First-principles data

We ran r²SCAN on cubic Ag4BiSb [F-43m, #216] and found that its volume is 21.2 Å³/atom.

We ran r²SCAN+U shifted to the HSE06 gap on monoclinic Fe2O5Rb4 [C2/c, #15] and found that its refractive index at 589 nm (at 36° from a) is 1.72, its refractive index at 589 nm (along b) is 1.83 and its refractive index at 589 nm (at 50° from c) is 1.86.

When tetragonal Au3Ge4La2Mn [P-4m2, #115] is calculated with r²SCAN, the mean Bader basin volume (La) is 22.5 Å³, the mean Bader basin volume (Mn) is 14.7 Å³, the mean Bader basin volume (Au) is 24.1 Å³ and the mean Bader basin volume (Ge) is 19.1 Å³.

When orthorhombic MnO5V2 [Cmcm, #63] is calculated with HSE06, the theoretical least direct gap is 2.12 eV.

We ran r²SCAN+rVV10 on Y4Sb3Se [Cmmm] and found that its mean interband ε2 from 800 to 2500 nm is 2.6.

We ran r²SCAN on orthorhombic F3Fr2Rb [Immm, #71] and found that its electron density of states mass is 0.37 m_e, its effective density of conduction states at 300 K is 5.7e+18 per cm³, its distance to the next conduction band is 1.67 eV, its hole mass is 2.0 m_e, its hole density of states mass is 6.5 m_e and its effective density of valence states at 300 K is 4.2e+20 per cm³.

When monoclinic AcAgSe3Sr [P2_1/m, #11] is calculated with r²SCAN+rVV10, the theoretical least direct gap with spin-orbit coupling is 1.53 eV.

When tetragonal Ag4PtZn5 [P4/mmm, #123] is calculated with r²SCAN, the electrons per atom (filled shells, Pt 5d) is 9.3, the band centre from the Fermi level (filled shells, Pt 5d) is -3.76 eV, the electrons per atom (filled shells, Ag 4d) is 9.9, the band centre from the Fermi level (filled shells, Ag 4d) is -5.45 eV, the electrons per atom (filled shells, Zn 3d) is 10 and the band centre from the Fermi level (filled shells, Zn 3d) is -7.84 eV.

We ran r²SCAN on monoclinic ordered Na0.5Li1.5ZrS3 [C2/m, #12] and found that its field gradient Vzz (Na) is -0.33 ×10²¹ V/m², its field gradient's asymmetry (Na) is 0.95, its quadrupole coupling size (Na) is 0.828 MHz, its highest NQR line (Na) is 0.472 MHz, its field gradient Vzz (Zr) is -2.94 ×10²¹ V/m² and its field gradient's asymmetry (Zr) is 0.27.

We ran r²SCAN on tetragonal Ga4Pd3SiSr2 [P-4m2, #115] and found that its states at the Fermi level is 0.46 per eV per atom.

We ran r²SCAN on tetragonal In4Rh5Ta [P4/mmm, #123] and found that its mean Bader charge (Ta) is 1.37 e, its mean Bader charge (Rh) is -0.80 e and its mean Bader charge (In) is 0.65 e.

When orthorhombic NiPt [Pmmn, #59] is calculated with r²SCAN, the formation energy is -0.07 eV/atom. Experiment gives NiPt (P4/mmm) a formation enthalpy of -19 kJ/mol (298 K, calorimetry).

We ran r²SCAN on triclinic BiO4Zr [P-1, #2] and found that its bulk modulus is 116 GPa.

When rhombohedral Al3Hf2Pt [R-3m, #166] is calculated with r²SCAN, the bulk modulus is 155 GPa.

When tetragonal AgIn2Mg8 [P4/mmm, #123] is calculated with r²SCAN, the absorption of a small sphere in water (400 to 700 nm) is 6.9 μm²/μm³ and the absorption of a small sphere in water (700 to 1350 nm) is 2.1 μm²/μm³.

We ran r²SCAN on cubic F2Hg3Se2 [I2_13, #199] and found that its energy above hull is 0.0 meV/atom, its cohesive energy is 2.07 eV/atom, its density is 8.79 g/cm³ and its formation energy with spin-orbit coupling is -0.895 eV/atom.

When tetragonal Ba8F2OSb4 [I4/mmm, #139] is calculated with r²SCAN+rVV10, the mean Bader charge (Ba) is 1.36 e, the mean Bader charge (Sb) is -1.90 e, the mean Bader charge (O) is -1.48 e and the mean Bader charge (F) is -0.89 e.

We ran r²SCAN on orthorhombic Ag4Sr3Zn4 [Immm, #71] and found that its interband ε2 (3 eV) is 3.4 and its interband ε2 (5 eV) is 3.1.

We ran r²SCAN on DyNi4B [P6/mmm] and found that its nearest neighbours (Ni–B) is 2.02 Å, its nearest neighbours (Ni–Ni) is 2.46 Å, its nearest neighbours (Dy–B) is 2.85 Å and its nearest neighbours (Dy–Ni) is 2.85 Å.

We ran HSE06 on Co2ScSnO6 [R3] and found that its theoretical band gap is 3.76 eV.

We ran r²SCAN+rVV10 on AgTe2S4 [C2/m] and found that its interband ε2 (0.5 eV) is 2.7, its interband ε2 (0.75 eV) is 3.4, its interband ε2 (1 eV) is 4.0, its interband ε2 (1.25 eV) is 6.9, its interband ε2 (1.5 eV) is 8.9 and its interband ε2 (2 eV) is 14.

When rhombohedral Cl6K2SnSr [R3, #146] is calculated with r²SCAN+rVV10, the mean Bader charge (K) is 0.87 e, the mean Bader charge (Sr) is 1.62 e, the mean Bader charge (Sn) is 1.37 e and the mean Bader charge (Cl) is -0.79 e.

We ran r²SCAN on monoclinic NS2Zr8 [C2/m, #12] and found that its plasma frequency is 2.83 eV, its rms Fermi velocity is 2.55 ×10⁵ m/s, its resistivity times mean free path is 16.9 ×10⁻¹⁶ Ω m², its lowest plasma frequency is 2.42 eV, its highest plasma frequency is 3.06 eV and its resistivity times mean free path along best axis is 14.5 ×10⁻¹⁶ Ω m².

We ran r²SCAN+rVV10 on La3SbSe2 [P-3m1] and found that its width of hyperbolic range is 0.00 eV and its mean interband ε2 from 800 to 2500 nm is 6.9.